DFT results

When L12 Ni3Fe is calculated with r2SCAN0, the single-crystal elastic constant C33 is 260 GPa, the single-crystal elastic constant C44 is 154 GPa and the single-crystal elastic constant C66 is 154 GPa. In the lab, it shows a C44 of 124 GPa (298 K). When Hg6Cs2S7 (space group P42nm, No. 102) is calculated with GGA-PBE, the formation energy per atom is -0.42 eV atom⁻¹. We ran revPBE on spinel manganese ferrite (space group Fd-3m, No. 227) and found that its Mn spin magnetic moment ms is 3.26 μB and its Fe spin magnetic moment ms is 3.67 μB. Measurements on it find an ordered moment of 4.6 μB (spinel, powder, for Mn, 4.2 K, mean over tetrahedral A site, about 81% Mn, rest Fe, neutron diffraction) and an ordered moment of 3.78 μB (spinel, for Fe, 300 K, octahedral B-site average, about 90% Fe, rest Mn, neutron diffraction). We ran RPA on scacchite (manganese(II) chloride) (structure optimized with r2SCAN+rVV10+U) (remark: from α-Mn and Cl₂ molecules) and found that its formation energy per atom is -1.66 eV atom⁻¹. Experiment gives MnCl2 (R-3m) a formation enthalpy of -466.9 kJ/mol (298 K). When CsH2PO4 (space group P21/m) is calculated with rVV10, the single-crystal elastic constant C33 is 42.9 GPa, the single-crystal elastic constant C44 is 9.9 GPa and the single-crystal elastic constant C66 is 11.0 GPa. When α-BeH2 (space group Ibam) is calculated with B3LYP, the calculated minimum vertical gap between the valence and conduction bands is 7.79 eV. When europium iron garnet (space group Ia-3d, No. 230) is calculated with r2SCAN0, the magnetic moment per atom is 0.65 Bohr magnetons per atom. As measured, Eu3Fe5O12 (Ia-3d) has a saturation moment per atom of 0.139 μB (garnet). When Na2IrO3 (space group C2/m) is calculated with r2SCAN+D4, the cell parameter a is 5.460 angstrom, the b is 9.437 angstrom, the length of lattice vector c is 5.519 angstrom and the crystallographic angle β is 109.64 degrees. Experimentally, it has a = 5.43, b = 9.4, c = 5.61 Å (single crystal, single-crystal XRD, on the paper's own axes). When beta-lithium gallate is calculated with r2SCANh, the formation energy per atom is -2.24 eV atom⁻¹. When ZnB12O24H10 (space group P21/c, No. 14) (at the r2SCAN+rVV10 geometry) is calculated with B3LYP, the calculated minimum vertical gap between the valence and conduction bands is 8.18 eV. When InKS2 (space group C2/c, No. 15) is calculated with optB86b-vdW, the formation energy per atom is -1.01 eV atom⁻¹. We ran vdW-DF-cx on rock-salt scandium nitride and found that its volume is 11.2 A^3/atom. In the lab, ScN (Fm-3m) shows a volume of 10.94 Å³/atom (diffraction).